[HSE06] monoclinic HgAg2GeS4 [Pc]: volume per atom = 23.4 Å3/atom
[r2SCAN+U] monoclinic sodium cobalt carbonophosphate [P21/m]: volume per atom = 11.5 Å3/atom [experiment: volume = 11.65 Å³/atom (300 K, diffraction)]
[r2SCAN] orthorhombic Nb15SiB16 [Cmm2]: volume per atom = 11.3 Å3/atom
[HSE06] rhombohedral Th3CeO8 [R-3m]: volume per atom = 14.1 Å3/atom